compound & symmetry & system & theory & remark & result & expt. \\
\hline
Zn2SiO4 & I-42d & +3.6% uniaxial strain along [001] & GGA-PBE & doubtful & directionally averaged hole effective mass (harmonic mean) 2.586 m_e & - \\
ordered Al₀.₂Sc₀.₈N & R3̄m, No. 166 & - & GGA-PBE & - & B0 206 GPa & - \\
HfZr2NbO8 & Pmm2 & -1.6% uniaxial strain along [001] & GGA-PBE & doubtful & DOS near EF (about ±0.4 eV) 0.257 states/eV per atom & - \\
In₃B₅C & Amm2, No. 38 & - & SevenNet-0 (machine-learned potential) & doubtful: it relaxed to a cell whose proportions differ from the given one's by over 8%; without LO-TO splitting & ω_max(Γ) 1038 1/cm & - \\
Ga₆AlP₃As₄ & R3m, No. 160 & uniaxially strained by -1.5% along [112̄0] & r2SCAN meta-GGA & - & me* 0.20 m_e & - \\
Ga₂AlNAs₂ & P3m1, No. 156 & +0.75% (0001) biaxial strain & TPSS & - & DOS near EF (about ±0.2 eV) 0.098 states/eV per atom & - \\
corundum-type gallia & - & +2% (0001) biaxial strain & GFN1-xTB (tight binding) & - & mean atomic volume 10.7 A^3/atom & unstrained Ga2O3 (C2/m): volume 10.44 Å³/atom (273 K, diffraction) \\
Ba2TiSnO6 & P4/mmm & +1.2% uniaxial strain along [001] & GGA-PBE & doubtful & directionally averaged hole effective mass (harmonic mean) 1.337 m_e & - \\
MoSeTe & - & sheet & PET-OMAD-S (machine-learned potential) & - & average in-plane Young's modulus of the sheet 94.34 N/m & - \\
NiAg & R3̄m, No. 166 & +3% (112̄0) biaxial strain & SevenNet-l3i5 (machine-learned potential) & - & mean atomic volume 15.2 A^3/atom & - \\
InBP2 & R3m & +3% biaxial strain in the (10-10) plane & GGA-PBE & - & mean atomic volume 19.2 A^3/atom & - \\
ordered Si₀.₈₇₅Ge₀.₁₂₅ & P4̄3m, No. 215 & - & GGA-PBE & - & Hill shear modulus 60.34 GPa; Young's modulus (Voigt–Reuss–Hill average) 146.5 GPa; C11 147.0 GPa; C12 54.44 GPa; C44 72.04 GPa & - \\